LaIrAl6 in P4/mmm, Y substituting for La, 1 in 4 by r²SCAN -> a 4.262 angstrom, cell length c 8.463 angstrom, ⟨dNN⟩ (dopant site, 16-fold coordination) 3.397 angstrom, change in average atomic volume -0.877 %
Ni3In in P63/mmc, Ga substituting for In, 1 in 6 by GGA-PBEsol -> a 5.223 angstrom, cell length c 4.151 angstrom, ⟨dNN⟩ (dopant site, 12-fold coordination) 2.557 angstrom, change in average atomic volume -1.960 %
ScAgH4Cr2O10 in P-1 by r²SCAN -> a 5.582 angstrom, unit-cell parameter b 6.041 angstrom, cell length c 7.318 angstrom
AuInSn in Cm, cadmium atom occupying an indium lattice site (site 2 of 4), 1 out of 12 by GGA-PBEsol -> a 8.039 angstrom, unit-cell parameter b 4.637 angstrom, cell length c 15.67 angstrom, ⟨dNN⟩ (dopant site, 4-fold coordination) 2.884 angstrom, change in average atomic volume -0.245 %
Mo3B2 in P4/mbm, silicon atom occupying a molybdenum lattice site (6-fold site), 1 out of 18 by r²SCAN -> a 5.985 angstrom, cell length c 3.152 angstrom, ⟨dNN⟩ (dopant site, 6-fold coordination) 2.364 angstrom, change in average atomic volume -0.624 %
ilmenite-type zinc metatitanate in R-3, magnesium atom occupying a zinc lattice site, 1 out of 8 by HSE06 -> a 5.064 angstrom, cell length c 13.91 angstrom, ⟨dNN⟩ (dopant site, 6-fold coordination) 2.110 angstrom, change in average atomic volume -0.143 %
CrFeNi14 in P4/mmm, gold atom occupying a nickel lattice site (site 1 of 5), 1 out of 28 by r²SCAN -> a 4.993 angstrom, cell length c 7.058 angstrom, ⟨dNN⟩ (dopant site, 12-fold coordination) 2.565 angstrom, change in average atomic volume 2.215 %
In3N2P in Cmc21, titanium atom occupying an indium lattice site (site 3 of 3), 1 out of 12 by GGA-PBEsol -> a 3.685 angstrom, unit-cell parameter b 19.63 angstrom, cell length c 5.947 angstrom, ⟨dNN⟩ (dopant site, 2-fold coordination) 1.968 angstrom, change in average atomic volume -2.267 %
ordered HfS0.5Te1.5 in Pm, antimony atom occupying a tellurium lattice site (site 2 of 3), 1 out of 12 by r2SCAN+D3(BJ) -> a 6.707 angstrom, unit-cell parameter b 3.850 angstrom, cell length c 6.685 angstrom, ⟨dNN⟩ (dopant site, 3-fold coordination) 2.899 angstrom, change in average atomic volume -1.311 %
ordered SnS1.2Se0.8 in C2/m by HSE06+D3 -> a 14.04 angstrom, unit-cell parameter b 3.717 angstrom, cell length c 14.23 angstrom, volumetric mass density 4.927 g/cm^3, mean nearest-neighbour distance 2.591 angstrom, lattice parameter β (conventional cell) 91.74 °
Ba3Sc2Sb4 in C2/m by r²SCAN -> a 18.22 angstrom, unit-cell parameter b 4.760 angstrom, cell length c 8.500 angstrom
KPrO2 in R-3m by GGA-PBEsol -> a 3.574 angstrom, cell length c 18.49 angstrom, volumetric mass density 5.163 g/cm^3, mean nearest-neighbour distance 2.483 angstrom, shortest interatomic distance d_min 2.374 angstrom [measured: a = 3.64, c = 18.65 Å]
InAl4PAs4 in R3m, Ge substituting for As (site 3 of 4), 1 in 16 by r²SCAN -> a 4.037 angstrom, cell length c 49.90 angstrom, ⟨dNN⟩ (dopant site, 4-fold coordination) 2.452 angstrom, change in average atomic volume 0.179 %
RuIr in P-6m2 by r²SCAN -> a 2.718 angstrom, cell length c 17.33 angstrom, volumetric mass density 17.56 g/cm^3, mean nearest-neighbour distance 2.645 angstrom, shortest interatomic distance d_min 2.604 angstrom
Hf2NiAsP in P63/mmc by r²SCAN -> a 3.766 angstrom, cell length c 13.22 angstrom, volumetric mass density 10.66 g/cm^3, mean nearest-neighbour distance 2.471 angstrom, shortest interatomic distance d_min 2.175 angstrom
Cu3ZnF8 in Cm, silver atom occupying a copper lattice site (site 2 of 3), 1 out of 9 by GGA-PBEsol -> a 13.16 angstrom, unit-cell parameter b 3.939 angstrom, cell length c 6.591 angstrom, ⟨dNN⟩ (dopant site, 5-fold coordination) 2.180 angstrom, change in average atomic volume 2.450 %
B2 LiTl by r²SCAN -> a 3.453 angstrom, volumetric mass density 8.524 g/cm^3, mean nearest-neighbour distance 2.990 angstrom, shortest interatomic distance d_min 2.990 angstrom [measured: a = 3.431 Å (β-brass type, 300 K)]
NbW6Mo in Cmmm by r²SCAN -> a 6.354 angstrom, unit-cell parameter b 9.002 angstrom, cell length c 4.499 angstrom
Y2HfN3 in I4/mmm by r²SCAN -> a 3.371 angstrom, cell length c 14.23 angstrom, volumetric mass density 8.180 g/cm^3, mean nearest-neighbour distance 2.291 angstrom, shortest interatomic distance d_min 2.238 angstrom
ScZn3InO6 in R3m, Au substituting for Zn (site 3 of 3), 1 in 9 by r²SCAN -> a 3.387 angstrom, cell length c 41.80 angstrom, ⟨dNN⟩ (dopant site, 4-fold coordination) 2.287 angstrom, change in average atomic volume 1.596 %
ordered CrW0.5Mo0.5C2 in Pmm2, cobalt atom occupying a chromium lattice site (site 2 of 2), 1 out of 8 by r²SCAN -> a 2.737 angstrom, unit-cell parameter b 2.821 angstrom, cell length c 9.684 angstrom, ⟨dNN⟩ (dopant site, 6-fold coordination) 2.122 angstrom, change in average atomic volume -0.063 %
La4AgZn3 in P4/mmm, Zr substituting for La (next to 4 Ag, 6 La and 4 Zn), 1 in 16 by r²SCAN -> a 3.688 angstrom, cell length c 15.21 angstrom, ⟨dNN⟩ (dopant site, 14-fold coordination) 3.300 angstrom, change in average atomic volume -3.492 %
V2O5 in P21/c by rVV10 -> a 5.127 angstrom, unit-cell parameter b 5.472 angstrom, cell length c 8.022 angstrom, lattice parameter β (conventional cell) 114.6 °
Pt7In in Fm-3m, cadmium atom occupying an indium lattice site, 1 out of 8 by r²SCAN -> a 7.953 angstrom, ⟨dNN⟩ (dopant site, 12-fold coordination) 2.816 angstrom, change in average atomic volume -0.097 %